Comparing methods with experiment: lattice constant c

PrCoSi (P4/nmm)
- expt.: 6.934 Å (PbFCl type)
- calculated, DFT-PBEsol: 6.746 Å

Ruddlesden–Popper Sr3Ti2O7
- expt.: 20.38 Å (Sr3Ti2O7 type)
- calculated, PBE+D3: 20.32 Å
- calculated, DFT-HSE06: 20.29 Å
- calculated, vdW-DF3-opt2: 20.33 Å
- calculated, DFT (LDA): 20.01 Å
- calculated, PBE0: 20.29 Å
- calculated, DFT-PBEsol: 20.22 Å
- calculated, HSEsol: 20.11 Å
- calculated, DFT-PBE: 20.47 Å

HgCd2 (I4/mmm)
- expt.: 8.607 Å (MoSi2 type)
- calculated, DFT-r2SCAN: 8.669 Å

Sc2CrRh5B2 (P4/mbm)
- expt.: 3.058 Å (diffraction)
- expt.: 3.063 Å (298 K)
- calculated, DFT-PBE: 3.076 Å

Rb2ThF6 (P-62m)
- expt.: 3.83 Å (hexagonal)
- calculated, DFT-r2SCAN: 3.837 Å

L10 FePd (P4/mmm)
- expt.: 3.73 Å (L1_0, small primitive tetragonal cell)
- calculated, DFT (LDA): 3.683 Å
- calculated, DFT-PBE: 3.77 Å
- calculated, DFT-PBEsol: 3.711 Å

LaCuNb2O7Cl (P4/mmm)
- expt.: 11.728 Å (tetragonal layered perovskite, powder)
- expt.: 11.736 Å (powder, neutron diffraction)
- expt.: 11.73 Å (tetragonal, neutron powder diffraction)
- calculated, DFT-r2SCAN: 11.77 Å

NaRuF6 (R-3)
- expt.: 14.77 Å (powder XRD)
- calculated, DFT-r2SCAN: 14.74 Å

LiInO2 (I41/amd)
- expt.: 9.342 Å (single crystal, diffraction)
- expt.: 9.347 Å (tetragonal, α-LiFeO2 type, X-ray diffraction)
- calculated, DFT-PBEsol: 9.269 Å
- calculated, DFT-PBE: 9.517 Å
- calculated, DFT-r2SCAN: 9.291 Å

matlockite-type PbFI
- expt.: 8.77 Å
- expt.: 8.8 Å (293 K, diffraction)
- calculated, DFT-PBEsol: 9.091 Å
- calculated, r2SCAN+rVV10: 8.879 Å
- calculated, rev-vdW-DF2: 8.943 Å
- calculated, DFT-HSE06: 9.929 Å

CuSbF6 (R-3)
- expt.: 14.53 Å (single crystal, single-crystal XRD)
- calculated, DFT-PBEsol: 13.93 Å
- calculated, DFT-r2SCAN: 14.2 Å
- calculated, r2SCAN+D3(BJ): 14.35 Å

Sn4P3 (R-3m)
- expt.: 35.344 Å (Bi3Se4 type, XRD)
- expt.: 35.33 Å (hR7)
- expt.: 35.3 Å (Bi3Se4 type, XRD)
- expt.: 35.331 Å (As3Sn4 type, X-ray diffraction)
- calculated, DFT-PBE: 36 Å
- calculated, rev-vdW-DF2: 35.75 Å
- calculated, DFT-PBEsol: 35.11 Å